Hf₃Te₂Se [R32, no. 155] / PBEsol / volume: 21.4 Å³ per atom
Zr₃CuAuIn [P4/mmm, no. 123], superlattice with a 1 + 1 repeat / PET-MAD-S 1.6 (machine-learned potential) / volume: 19.6 Å³ per atom
Rh10SnPb [Cmmm], 1 + 1 superlattice / r2SCAN / formation energy: -0.05 eV per atom
ZrNiAuSi₂ [I4̄m2, no. 119] / HSE06 / theoretical band gap: 0.00 eV
rock-salt InAs [Fm3̄m, no. 225] / LDA / density of states within about 0.4 eV of the Fermi level: 0.540 states/eV per atom
Ni₂SnTe₂, freestanding sheet, bilayer, one layer rotated by 180°, Te directly above Ni / PBEsol+DMFT / largest lasting moment of a d shell in the paramagnet: 0.050 μB / largest instantaneous moment of a d shell: 0.976 μB / mass enhancement of the quasiparticles: 1.170
Mo₂Ag₂CuAl₃ [P4mm, no. 99] / PET-MAD-S 1.6 (machine-learned potential) / elastic constant C44: 34.14 GPa / highest zone-centre vibration of the computed cell: 381.9 cm⁻¹ / Poisson's ratio (Hill average): 0.354 / longitudinal speed of sound in a polycrystal: 5.332 km/s / transverse speed of sound in a polycrystal: 2.533 km/s / elastic Debye temperature: 342.4 K
SrNiCuSi [P6₃mc, no. 186] / TASK / density of states within about 0.4 eV of the Fermi level: 0.376 states/eV per atom
Nb3Si [Pmmn] / AM05 / volume: 16.5 Å³ per atom; vs measured: Nb3Si (Pm-3m): volume = 18.79 Å³/atom (diffraction)
FePt₄Pd₃ [I4/mmm, no. 139] / r2SCAN (remark: doubtful: it includes the strain energy of another functional's geometry) / formation energy: -0.16 eV per atom
TaVNi6 [Pmm2], 1 + 1 superlattice / TM / theoretical band gap: 0.00 eV
Hf₂TaWSi₂ [P2₁/m, no. 11], superlattice with a 4 + 4 repeat / r2SCAN / volume: 16.9 Å³ per atom
Nb₂SiB [P6₃/mmc, no. 194] / BEEF-vdW / density of states within about 0.4 eV of the Fermi level: 0.441 states/eV per atom
FeCo₂Ir₂ZnGa₂ [P4mm, no. 99], superlattice with a 1 + 1 repeat / HSE06 / magnetic moment: 0.73 μB per atom
Zn₄S₂TeSe [I4̄, no. 82], superlattice with a 1 + 1 repeat / r2SCAN / electron effective mass: 0.16 electron masses
BaMg2Sb2 [I4/mmm] / LDA (remark: doubtful: it includes the strain energy of another functional's geometry) / formation energy: -0.80 eV per atom